{"formula": "wurtzite InP", "sg": "P63mc", "case": "+4.5% shear strain between [11-20] and [1-100]", "xc": "PBE+D3(BJ)+SOC", "theoretical smallest direct gap [eV]": 0.367, "measured": "InP (P63mc): band gap = 1.42 eV (nanostructure, 300 K, photoluminescence)"}
{"formula": "SnPtS₄", "case": "nanosheet", "xc": "PBE", "theoretical smallest direct gap [eV]": 1.722}
{"formula": "Ru₄GeSi₃", "sg": "R3", "case": "+1.5% uniaxial strain along [0001]", "xc": "HSE06@PBE", "remark": "doubtful: the step to a band edge, which was taken from another method's bands, may not hold here", "theoretical smallest direct gap [eV]": 0.320}
{"formula": "Ge₈S₃Se₄Te", "sg": "Pm", "xc": "PBE0@PBE", "theoretical smallest direct gap [eV]": 1.645}